DFT results

Task: estimate the PBE result for Pd3Pt3Ga2Si (P-62m).
Answer: B0 175 GPa

Task: estimate the PBE with spin-orbit coupling, by independent particles and with the shift to HSE06's gap result for Cs2UO4 (I4/mmm) (gap: HSE06, wavelength: 589, thickness: 500).
Answer: IPA optical dielectric constant including spin-orbit interaction 3.76

Task: estimate the r2SCAN result for Al2CrTe4 (I4/m).
Answer: B0 20 GPa

Task: estimate the r2SCAN result for Eu2H2ICl (P4mm).
Answer: density ρ 5.86 g/cm³, energy relative to the most stable decomposition products 15 meV/atom and cohesive energy per atom 3.47 eV atom⁻¹

Task: estimate the HSE06 result for Mg2Be2TeSe3 (C2).
Answer: computed E_gap 3.12 eV

In experiments on Sr2CaWO6 (P21/c), the band gap is 3.6 eV (powder, diffuse reflectance).
Task: estimate the HSE06 result for Sr2CaWO6 (Imm2).
Answer: computed minimum vertical gap between the valence and conduction bands 4.35 eV

Task: estimate the HSE06 result for Cs4Ni3F12 (P2/m).
Answer: Eg^HSE06 2.53 eV

Measurements on LiInS2 (Pna21) find a density of 3.52 g/cm³ (single crystal, as-grown, yellowish).
Q: What does r2SCAN give for LiInS2 (Fd-3m)?
A: The density ρ is 4.11 g/cm³, the energy relative to the most stable decomposition products is 39 meV/atom and the cohesive energy per atom is 3.57 eV atom⁻¹.

Q: What does r2SCAN give for Al2CO (R-3m)?
A: The formation energy per atom is -1.30 eV atom⁻¹.

Task: estimate the r2SCAN result for Sr3Er4O9 (R3).
Answer: cell volume per atom 15.7 Å^3/atom

Task: estimate the r2SCAN+rVV10 result for K4TiMn2As4 (I-42m).
Answer: density ρ 3.45 g/cm³, energy relative to the most stable decomposition products 37 meV/atom and cohesive energy per atom 3.23 eV atom⁻¹

Task: estimate the r2SCAN result for LiMn6Sn6 (P6/mmm).
Answer: net spin moment 0.00 Bohr magnetons per atom

Q: What does HSE06 give for KCuH2 (I4/mcm)?
A: The computed minimum vertical gap between the valence and conduction bands is 2.75 eV.

Q: What does r2SCAN give for LiSrNiF6 (C2/c) (remark: the magnetic order is undecided)?
A: The maximum local magnetic moment is 0.84 μ_B, the Js is 0.10 T and the lowest energy among non-FM spin configurations, referenced to FM is 0.0 meV per magnetic atom.

Task: estimate the r2SCAN result for C15 YFe2 (Fd-3m).
Answer: density ρ 6.68 g/cm³, energy relative to the most stable decomposition products 56 meV/atom, cohesive energy per atom 4.44 eV atom⁻¹ and electronic density of states at the Fermi level N(EF) 1.14 per eV per atom

Q: What does r2SCAN+rVV10 give for Ag2PbO2 (C2/c)?
A: The net spin moment is 0.00 Bohr magnetons per atom.

Q: What does PBEsol give for HfVMn2 (Fm-3m)?
A: The cell volume per atom is 13.3 Å^3/atom.

As measured, HfSiO4 (I41/a) has a density of 7.76 g/cm³ (scheelite type).
Task: estimate the r2SCAN result for scheelite-type HfSiO4 (I41/a).
Answer: density ρ 7.71 g/cm³, energy relative to the most stable decomposition products 71 meV/atom and cohesive energy per atom 7.11 eV atom⁻¹

Q: What does r2SCAN+rVV10 give for KGeBr3 (Cmcm)?
A: The shear elastic modulus is 13 GPa and the Young's modulus E is 33 GPa.

Task: estimate the diffusion Monte Carlo on cohesion (with LDA's fixed nodes, against r2SCAN+rVV10) result for Be11SiB2C4 (P-4m2).
Answer: diffusion Monte Carlo correction to the cohesive energy -0.42 eV atom⁻¹

Q: What does r2SCAN+rVV10 give for K4Sn (Im-3m)?
A: The formation energy per atom is -0.06 eV atom⁻¹.

Q: What does r2SCAN+rVV10 give for BiPd3O6 (Cmmm)?
A: The computed E_gap is 0.00 eV.

Task: estimate the r2SCAN result for AgCo3CrSe5 (R3m).
Answer: formation energy per atom -0.39 eV atom⁻¹

Q: What does HSE06 give for CuMoO4 (P42/m)?
A: The computed E_gap is 3.80 eV.

Task: estimate the r2SCAN result for Ni2Se3 (Cmc21).
Answer: cell volume per atom 17.1 Å^3/atom

Task: estimate the rev-vdW-DF2 result for Ge2H6ICl (Cm).
Answer: density ρ 2.86 g/cm³

Q: What does HSE06 give for AgNbF6 (P42/mcm)?
A: The computed E_gap is 4.72 eV.

Q: What does r2SCAN give for Gd4O5Se (P-3m1)?
A: The net spin moment is 0.00 Bohr magnetons per atom.

Q: What does HSEsol give for Cu2MgS2 (Ibam)?
A: The computed E_gap is 1.41 eV.

Q: What does PBE give for ReCo3B2 (P6/mmm)?
A: The B0 is 300 GPa.

Q: What does r2SCAN give for Ni2Co3O8 (R-3m)?
A: The cell volume per atom is 9.8 Å^3/atom.

Task: estimate the r2SCAN result for Zr6Al2O (Fm-3m).
Answer: formation energy per atom -0.87 eV atom⁻¹